{"formula": "Ti5Te4", "sg": "#87", "case": "(110)-oriented surface", "xc": "RPBE", "RPBE molecular adsorption energy of NH3 [eV]": -0.62}
{"formula": "Fe3Se4 (triiron tetraselenide)", "sg": "#12", "experiment": "saturation moment per atom 0.1671 μB (powder, experimental value quoted from Tewari 2020)", "xc": "r2SCAN", "magnetic moment per atom [μB per atom]": 0.0}
{"formula": "ScTeI", "sg": "#59", "case": "H_{i}", "xc": "r²SCAN+rVV10, against HSE06's band edges", "formation energy of H_i⁺ at the VBM [eV]": 1.31}
{"formula": "AlCoCe", "sg": "#12", "xc": "r2SCAN", "enthalpy of formation [eV/atom]": -0.5}
{"formula": "VCu3O6", "sg": "#36", "xc": "r2SCAN", "incompressibility [GPa]": 60}
{"formula": "BaAgInSn2", "sg": "I4mm", "xc": "r²SCAN+rVV10", "magnetic moment per atom [μB per atom]": 0.0}
{"formula": "CuMg2V2O8", "sg": "P21/c", "xc": "r²SCAN+U+rVV10", "remark": "the magnetic order is undecided", "magnetic moment per atom [μB per atom]": 0.1}
{"formula": "Mg3Te2Se", "sg": "Cc", "xc": "QSGW with the vertex", "quasiparticle band gap from QSGW including vertex corrections [eV]": 4.06, "minimum direct band gap from QSGW with vertex corrections [eV]": 4.06}
{"formula": "Al2CoSi2", "sg": "#12", "xc": "r2SCAN", "mean energy for a set of vacant lattice sites [eV]": 0.59}
{"formula": "Al2Ag2La", "sg": "#129", "case": "(112)-oriented surface", "xc": "the study of adsorption in HSE06 (starting from r²SCAN's structures)", "E_ads(O) from HSE06 [eV]": -2.126}
{"formula": "Nd5Ta2O12", "sg": "C2/m", "xc": "r2SCAN", "shear modulus [GPa]": 64, "modulus of elasticity [GPa]": 169}
{"formula": "CsCl-type PdY", "case": "(110)-oriented surface", "xc": "r2SCAN", "electron work function [eV]": 3.2}